Computed values

Crystal, Symmetry, Case, Theory, Remark, Result, lab value
vacancy-ordered double perovskite Cs₂TiCl₆, -, 4.5 GPa, DFT-PBEsol, doubtful, hole conductivity effective mass (directional harmonic mean) 1.740 m0, -
TiPtS₄, #10, using the HfPtS₄ cell parameters, TASK, -, hole conductivity effective mass (directional harmonic mean) 0.687 m0, -
MgZnSi₂O₆, #26, -, DFT (LDA), -, hole conductivity effective mass (directional harmonic mean) 3.687 m0, -
Sr₃SO₆, -, 2D sheet, DFT (LDA), doubtful, hole conductivity effective mass (directional harmonic mean) 1.450 m0, -
LiSbS₃, #161, -, r2SCAN+rVV10, -, hole conductivity effective mass (directional harmonic mean) 0.795 m0, -
Mo₄Se₃Te₅, #6, "-3% biaxial strain in (001), no Poisson relaxation", PBE+D2, doubtful, hole conductivity effective mass (directional harmonic mean) 0.711 m0, -
HfZr₃O₈, #25, -, vdW-DF-cx, doubtful, hole conductivity effective mass (directional harmonic mean) 1.559 m0, -
GaAlBP₃, #20, -, revTPSS, -, hole conductivity effective mass (directional harmonic mean) 0.317 m0, -
MgZnCl₄, #115, +1% strain applied along the [110] axis, DFT (LDA), doubtful, hole conductivity effective mass (directional harmonic mean) 1.599 m0, -
YTlOSe, #25, biaxially strained by +1.6% in the (010) plane, DFT-PBE, doubtful, hole conductivity effective mass (directional harmonic mean) 0.612 m0, -
In₂SeS, #187, -, DFT (LDA), doubtful: the gap is so narrow that the bands may be inverted, hole conductivity effective mass (directional harmonic mean) 0.105 m0, -
calcite (CaCO₃), -, strained +2.25% in shear between [11̄00] and [0001], DFT-PBEsol, doubtful, hole conductivity effective mass (directional harmonic mean) 2.479 m0, -
anti-Ruddlesden-Popper Sr4P2O, I4/mmm, +1.5% biaxial strain in the (001) plane, PBE+D3, -, hole conductivity effective mass (directional harmonic mean) 0.533 m0; strain energy 4.194 meV per atom; mean in-plane normal stress in the tension-positive convention 1.639 GPa, -
InGaZnO₄, #160, -, PBE+D3, doubtful, hole conductivity effective mass (directional harmonic mean) 1.022 m0, -
Li3AlH6, R-3, +3% uniaxial strain along [0001], AM05, -, hole conductivity effective mass (directional harmonic mean) 0.962 m0, -
BAlN₂, #8, -, DFT-PBE, -, hole conductivity effective mass (directional harmonic mean) 0.817 m0, -
Pb₂ZrTiO₆, #99, biaxially strained by -1.2% in the (001) plane, GLLB-SC, -, hole conductivity effective mass (directional harmonic mean) 0.610 m0, -
Na₄ZnPAs, #160, -, DFT-r2SCAN, -, hole conductivity effective mass (directional harmonic mean) 0.810 m0, -
Sr3HfTi2O9, P-3m1, -, mBJ, -, hole conductivity effective mass (directional harmonic mean) 1.396 m0, -
wittichenite (Cu₃BiS₃), -, biaxially strained by -2.4% in the (100) plane, DFT-PBE, -, hole conductivity effective mass (directional harmonic mean) 0.671 m0; strain energy 4.158 meV per atom; mean in-plane normal stress in the tension-positive convention -1.382 GPa, -
CdSn₂ZnO₄, #99, using the MgSn₂ZnO₄ cell parameters, PBE+D3(BJ), -, hole conductivity effective mass (directional harmonic mean) 0.549 m0, -
Ga₄AlP₅, #82, -, DFT-PBEsol, -, hole conductivity effective mass (directional harmonic mean) 0.236 m0, -
SnCdS₂, #187, -, DFT (LDA), doubtful: the gap is so narrow that the bands may be inverted, hole conductivity effective mass (directional harmonic mean) 0.830 m0, -
2H-WSe2, P63/mmc, +4.5% shear strain between [1-100] and [0001], DFT-r2SCAN, -, hole conductivity effective mass (directional harmonic mean) 0.772 m0, "WSe2 (monolayer, P63/mmc): hole mass = 0.45 m_e (monolayer, temperature dependence of Shubnikov-de Haas oscillation amplitude)"
3R-MoS₂, #160, biaxially strained by -1% in the (0001) plane, non-SCC DFTB+LJ (tight binding), -, hole conductivity effective mass (directional harmonic mean) 0.707 m0, "unstrained MoS2 (2H, P63/mmc): hole mass = 0.8 m_e (in the basal plane, 20 K, ARPES)"
Hf₂ZrGeO₈, #3, -, DFT-r2SCAN, doubtful, hole conductivity effective mass (directional harmonic mean) 4.043 m0, -
Cd₄Mg₂S₃Se₃, #156, -, DFT-PBEsol, -, hole conductivity effective mass (directional harmonic mean) 0.390 m0, -
Ga₃AlN₄, #156, biaxially strained by +1% in the (101̄0) plane, BLYP+D3, -, hole conductivity effective mass (directional harmonic mean) 0.509 m0, -
CrPS₄, #12, -, rev-vdW-DF2, doubtful, hole conductivity effective mass (directional harmonic mean) 1.149 m0, -
ScAlN₂, #123, biaxially strained by -1.6% in the (110) plane, DFT-PBEsol, -, hole conductivity effective mass (directional harmonic mean) 0.256 m0; strain energy 8.155 meV per atom; mean in-plane normal stress in the tension-positive convention -8.337 GPa, -
AlN, -, sheet, DFT-PBE, -, hole conductivity effective mass (directional harmonic mean) 1.490 m0, -
Mg₂Pb₃S₄Se, #44, biaxially strained by +1% in the (001) plane, DFT-PBEsol, -, hole conductivity effective mass (directional harmonic mean) 0.402 m0; strain energy 1.528 meV per atom; mean in-plane normal stress in the tension-positive convention 1.091 GPa, -